First-principles data

In experiments on SiP (Cmc21), the highest zone-centre phonon is 554 cm⁻¹ (polarised Raman). With DFT-LDA, we obtain for SiP (R3̄m) (remark: without LO-TO splitting) a maximum zone-center phonon frequency (no LO-TO splitting) of 561 cm⁻¹.